GaAl<sub>3</sub>P<sub>3</sub>As in R3m, +2.4% uniaxial strain along [0001] by r2SCAN+D3(BJ) -> hole conductivity effective mass (directional harmonic mean) 0.325 m_0
ZnTe by PW91 -> average volume per atom 29.2 Å³ per atom [expt.: volume 28.22 Å³/atom (diffraction)]
L12 Pt<sub>3</sub>Ga in Pm-3m by BLYP -> bulk modulus B 171 GPa
CoAlO<sub>3</sub> in R-3, at 9 GPa by MS2 -> effective mass of electrons 1.91 m_0
GdCu<sub>4</sub>Al<sub>8</sub> in I4/mmm by PBE+U -> heat of formation -0.30 eV atom⁻¹
ordered Hg<sub>0.25</sub>Zn<sub>0.75</sub>Te in Cm by HSE06@PBE -> computed E<sub>g</sub> (direct) 1.494 eV
CaCo9Zn2 in R-3m by GGA-PBE -> unit cell dimension a 4.854 Å, c 23.11 Å
HfZrPdPtSi2 in Pmc2_1, #26, +1.6% biaxial strain in the (010) plane, other dimensions held by GGA-PBEsol -> computed bandgap energy 0.00 eV
Pb<sub>2</sub>MnO<sub>3</sub>F in P4/nmm by PBE+U -> magnetic moment per atom 0.57 μ_B/atom
rhombohedral perovskite RbGeI<sub>3</sub>, -3% biaxial strain in the (10-10) plane by vdW-DF-cx -> average volume per atom 39.9 Å³ per atom [expt.: unstrained RbGeI3 (Pm-3m): volume 43.07 Å³/atom (diffraction)]
CrSi2-type WAl<sub>2</sub> in P6<sub>2</sub>22 by revTPSS -> average volume per atom 15.1 Å³ per atom
LiBSe<sub>2</sub> in Cm, at 10 GPa by AM05 -> computed bandgap energy 0.00 eV
MgMnTe2 in Cm, +0.75% uniaxial strain along [001] by GGA-PBEsol -> magnetic moment per atom 0.00 μ_B/atom
InGaAlAs3 in P3m1, +0.75% uniaxial strain along [11-20] by GFN1-xTB (tight binding) -> average volume per atom 23.9 Å³ per atom
Bi<sub>2</sub>ScAlO<sub>6</sub> in P4/mmm, at 16 GPa by r²SCAN (remark: doubtful) -> hole conductivity effective mass (directional harmonic mean) 1.362 m_0
AgAl in R-3m by AM05 (remark: doubtful) -> avg. Fermi velocity v<sub>F</sub> 9.413 10⁵ m/s
ordered Si<sub>0.1875</sub>Ge<sub>0.8125</sub> in P3m1 by PET-OMat-S (machine-learned potential) -> average volume per atom 23.1 Å³ per atom
Mn<sub>5</sub>O<sub>8</sub> in C2/m, -2.4% uniaxial strain along [010] by GGA-PBEsol (remark: doubtful: this method may have relaxed the cell to another structure than the given one) -> distance from O to its farthest first-shell neighbor 2.072 Å, mean transverse strain ε<sub>trans</sub> 0.652 %
Li<sub>2</sub>CdNb<sub>2</sub>O<sub>7</sub> in I4/mmm by GGA-PBE -> average volume per atom 11.9 Å³ per atom
zincblende TiC in F-43m by HSE -> computed E<sub>g</sub> (direct) 1.137 eV
InGaPAs in Pm by r²SCAN -> average volume per atom 24.2 Å³ per atom
Rh<sub>2</sub>PtNi in P3m1 by DFT-LDA (remark: doubtful: it includes the strain energy of another functional's geometry) -> heat of formation 0.07 eV atom⁻¹
BaSrZr2O6 in P4/mmm, +6.75% shear strain between [100] and [001] by PBE0@PBE -> computed E<sub>g</sub> (direct) 5.752 eV
CoCl<sub>2</sub>, freestanding sheet, +3.6% biaxial strain in its plane by GGA-PBEsol -> maximum spin magnetic moment on a single atom 2.538 μB
GaAl2As3 in P3m1, +0.5% biaxial strain in the (0001) plane by SevenNet-0 (machine-learned potential) -> strain energy E<sub>s</sub> 0.476 meV/atom, average in-plane normal stress (+ tensile, − compressive) 0.638 GPa
M'-YTaO<sub>4</sub>, started as Pc by HSE -> computed E<sub>g</sub> (direct) 6.020 eV, E − E(P2/c) 0.00 meV/atom [expt.: YTaO4 (C2/c): band gap 5.0 eV (transmittance)]
CuGaS<sub>2</sub> in P3m1 by PET-MAD-S 1.6 (machine-learned potential) -> heat of formation -0.63 eV atom⁻¹
ordered Sn<sub>2.5</sub>Ge<sub>0.5</sub>C<sub>2</sub> in P3m1 by rev-vdW-DF2 -> average volume per atom 18.4 Å³ per atom
HfSnS<sub>2</sub>Se<sub>2</sub>, freestanding sheet, +2% uniaxial strain in its plane, at right angles to a shortest lattice vector, other dimensions held by MS2 (remark: doubtful) -> valence band maximum below the vacuum level 6.28 eV
Sr2HfTiO6 in P4/mmm, at 6 GPa by GGA-PBEsol -> average volume per atom 12.4 Å³ per atom
Al<sub>2</sub>InN<sub>3</sub> in I4/mmm, on the lattice of Sc2InN3 by GGA-PBEsol -> average nearest-neighbor distance 2.088 Å, average Al-site bond length (6 nearest neighbors) 2.245 Å
Co<sub>2</sub>GeS<sub>2</sub>Se in P2<sub>1</sub>, -1.2% biaxial strain in the (010) plane by PET-OMat-S (machine-learned potential) -> average volume per atom 14.4 Å³ per atom